DFT results

Calculations on Au3Zn7Cu (space group Cm) with BLYP yield a calculated energy band gap of 0.0 eV.
With HSEsol, we obtain for the (1 1 0) surface of Ni4Si (space group I4/m) (11.5 Å slab) a calculated energy band gap of 0.0 eV.
With HSE06 hybrid DFT, we obtain for In3PAs2 (space group P-3m1) a calculated energy band gap of 0.0 eV. Experimentally, In3PAs2 (alloy, F-43m) has a band gap of 0.7 eV (0 K, transmission edge and photoluminescence).
Calculations on the (11-20) surface of ZrNbAlC (space group P-6m2) (7.9 Å film) with r2SCAN meta-GGA yield a calculated energy band gap of 0.0 eV.
Calculations on MnAu2Zn (space group Fm-3m) with MS2 yield a calculated energy band gap of 0.0 eV.
With HSE06 hybrid DFT, we obtain for Mg2ZnSSe2 (space group Cmc2_1) a calculated energy band gap of 3.5 eV.
With HISS, we obtain for MgCdZnTe3 (space group Imm2) a calculated energy band gap of 2.5 eV.
Calculations on the (010) surface of TaWMo2 (space group Imm2) (4.5 Å film) with HSE06 hybrid DFT yield a calculated energy band gap of 0.0 eV.
Calculations on the (1 0 1) surface of Sr2Ag (space group I4/mcm) (13.2 Å slab) with HSE06 hybrid DFT yield a calculated energy band gap of 0.0 eV.
With GGA-PBEsol, we obtain for the (1 1 0) surface of ordered Si0.5Ge0.25Sn0.25 (space group Fmm2) (13.0 Å thick hydrogen-passivated film) a calculated energy band gap of 0.4 eV.
With sX-LDA, we obtain for the (010) surface of Cd2ZnSeTe2 (space group Cmc21) (7.6 Å film) a calculated energy band gap of 2.0 eV.
With HSE06 hybrid DFT, we obtain for the (110) surface of Au3CuIn (space group P21/c) (8.7 Å film) a calculated energy band gap of 0.0 eV.
With GGA-PBEsol, we obtain for TaV7Cr2Mn2 (space group I4mm) a calculated energy band gap of 0.0 eV.
Calculations on Hf5MoRu4 (space group P4/mmm) with HISS yield a calculated energy band gap of 0.0 eV.
With r2SCAN+D4, we obtain for ordered Mg0.4Cd0.2Zn0.4Se (space group I-4m2) a calculated energy band gap of 2.0 eV.
With HSEsol, we obtain for CdZn3Se4 (space group I-42m) a calculated energy band gap of 2.0 eV. In the lab, CdZn3Se4 (alloy, F-43m) shows a band gap of 2.46 eV (film, 15 K, photoluminescence).